Computed values

At the TASK level, lutetium(III) phosphate [No. 125] shows a calculated band gap of 6.4 eV. In experiments on LuPO4 (I41/amd), the optical gap is 8.6 eV (host exciton creation energy).
According to r2SCAN, Ta5Cu [No. 12] has a calculated band gap of 0.0 eV.
At the HSE06 level, Mg3AuZn2 [P4/mmm] shows a calculated band gap of 0.0 eV.
At the LDA level, Zr2CoNiSb2 [No. 122] shows a calculated band gap of 0.0 eV.